* ZrWMo (Imma), +0.5% biaxial strain in the (001) plane: vdW-DF-C09 calculated band-gap energy 0.00 eV
* ordered RuGe₀.₂₅Si₀.₇₅ (R3): B3LYP (remark: doubtful: the step to a band edge, which was taken from another method's bands, may not hold here) calculated band-gap energy 1.06 eV
* ordered Ta₀.₂₅Nb₀.₇₅P (Pm), +1% uniaxial strain along [001]: AM05 calculated band-gap energy 0.00 eV
* BiCl₃, nanosheet, -0.8% uniaxial strain in its plane, at right angles to a shortest lattice vector: DFT (PBE) calculated band-gap energy 3.36 eV
* ZnLiPS₄ (I4̄), -4.5% biaxial strain in the (001) plane: PBE0@PBE calculated band-gap energy 4.58 eV; vs experiment: unstrained ZnLiPS4 (I-4): band gap = 3.38 eV (powder, optical gap)
* SnGe7Se8 (Cm): HSE06@PBE calculated band-gap energy 1.14 eV
* HfZn₂SiO₆ (R3), at 4 GPa: rev-vdW-DF2 calculated band-gap energy 3.59 eV
* Sn₃HfO₈ (R3̄m): DFT (PBEsol) calculated band-gap energy 1.13 eV
* ScLa (P4/mmm), +1% biaxial strain in the (001) plane: DFT (PBEsol) calculated band-gap energy 0.00 eV
* ordered Ge₀.₅Si₀.₅C (R3m): DFT (PBEsol) calculated band-gap energy 1.33 eV
* ZrSiO₄ (Pmma): DFT (r2SCAN) calculated band-gap energy 4.67 eV; vs experiment: ZrSiO4 (phase not stated): band gap = 6.5 eV (approximate)
* ordered Ba₀.₅Sr₀.₅HfO₃ (P4/mmm), +1.5% biaxial strain in the (001) plane: DFT (LDA) calculated band-gap energy 3.37 eV
* rock-salt PbSe (Fm-3m): WC calculated band-gap energy 0.16 eV; vs experiment: band gap = 0.27 eV (cubic, 300 K)
* HfZrGe2Se8 (P2): HSE06@PBE calculated band-gap energy 1.40 eV
* Ti₃SiO₈ (P2/m): PW91 calculated band-gap energy 1.56 eV
* FeMnBr₄, nanosheet, +2% uniaxial strain in its plane, at right angles to a shortest lattice vector: DFT (LDA) calculated band-gap energy 0.00 eV
* cubic CdTe (F4̄3m): SCAN calculated band-gap energy 0.97 eV; vs experiment: band gap = 1.5 eV (zinc blende)
* VLaNaO₄ (I4mm): DFT (LDA) calculated band-gap energy 0.00 eV
* ordered AlAs₀.₅Sb₀.₅ (R3m), +1.6% biaxial strain in the (10-10) plane: HSE06@PBE calculated band-gap energy 0.78 eV
* ordered BiSbSe₁.₅Te₁.₅ (R3m), -3% biaxial strain in the (0001) plane, other dimensions held: PBE+D4 calculated band-gap energy 0.20 eV
* RbF (F4̄3m): DFT (PBEsol) calculated band-gap energy 4.86 eV; vs experiment: RbF (NaCl structure, Fm-3m): band gap = 10.3 eV
* ZrNbO4 (Pmmn): DFT (PBE) calculated band-gap energy 0.00 eV
* Pb₂AsTaO₆ (Amm2), -1% uniaxial strain along [001]: HSE06@PBE calculated band-gap energy 1.34 eV
* parascandolaite (MgKF₃), +3% biaxial strain in the (001) plane: DFT (PBEsol) calculated band-gap energy 6.84 eV